Calculated properties

Hf2TiSe6 (space group R-3) / HSE06+D3(BJ) (remark: without LO-TO splitting) / highest Γ-point phonon frequency: 274 cm-1
ScAgSnS3 (space group Cmc21) / SevenNet-0+D3(BJ) (machine-learned potential) (remark: doubtful) / polycrystalline shear modulus in the Voigt-Reuss-Hill approximation: 12.32 GPa / VRH-averaged elastic modulus E: 33.61 GPa / largest normal-mode wavenumber at the simulation cell's Brillouin-zone center: 312.3 cm-1 / Poisson's ratio (Voigt–Reuss–Hill average): 0.364 / polycrystalline longitudinal elastic wave velocity v<sub>l</sub>: 3.470 km/s / polycrystalline transverse sound velocity: 1.605 km/s
Mn<sub>2</sub>RhTi<sub>3</sub> (space group No. 123) / r2SCAN (remark: doubtful) / net spin moment: 0.10 μ_B/atom
RuTa<sub>3</sub>N<sub>4</sub> (space group No. 164) / PBEsol / density ρ: 13.98 g cm⁻³ / average distance from each atom to its closest neighbor: 2.181 Å / unit-cell parameter a: 2.919 Å / unit-cell parameter c: 11.27 Å / average Ta-site bond length (6 nearest neighbors): 2.201 Å
CoRhBaAs<sub>2</sub> (space group No. 119) / PBEsol+SOC / theoretical band gap: 0.00 eV
Pt<sub>3</sub>SiGe (space group No. 63) / LDA / density of states within about 0.4 eV of the Fermi energy: 0.374 states/eV per atom
wurtzite indium monoarsenide (space group No. 186) / MACE-MPA-0 (machine-learned potential) / V/N: 29.7 A^3/atom; vs experiment: InAs (F-43m): volume 27.79 Å³/atom (diffraction)
RuPtO4 (space group Cmmm), -1.2% biaxial strain in the (001) plane / HSE06 / V/N: 10.3 A^3/atom
AgLi<sub>2</sub>SbS<sub>4</sub> (space group No. 121) / DD-RSH-CAM / theoretical band gap: 3.16 eV
ZnInAsO (space group No. 166) / HSE06 / theoretical band gap: 0.00 eV
CdScCsCl<sub>6</sub> (space group No. 149) / PET-MAD-S 1.6 (machine-learned potential) / V/N: 33.3 A^3/atom
Li<sub>8</sub>Cr (space group No. 139), constrained to the CrAu<sub>8</sub> lattice / AM05 / net spin moment: 0.56 μ_B/atom
KTaO3 (space group Pm-3m), +2.4% uniaxial strain along [001] / GW (G₀W₀@PBE) / theoretical band gap: 3.31 eV; vs experiment: unstrained KTaO3 (Pm-3m): band gap 3.42 eV
AlCo<sub>3</sub>V<sub>2</sub> (space group No. 123) / HSE06 / density of states within about 0.4 eV of the Fermi energy: 0.328 states/eV per atom / spin polarization near E<sub>F</sub>: 40.73 % / maximum local spin moment: 1.853 Bohr magnetons
TiHfSe<sub>4</sub> (space group No. 10) / LDA / heat of formation: -1.22 eV atom⁻¹
ZnAg<sub>2</sub>GeSe<sub>2</sub>Te<sub>2</sub> (space group No. 5) / r2SCAN / average Zn-site bond length (4 nearest neighbors): 2.589 Å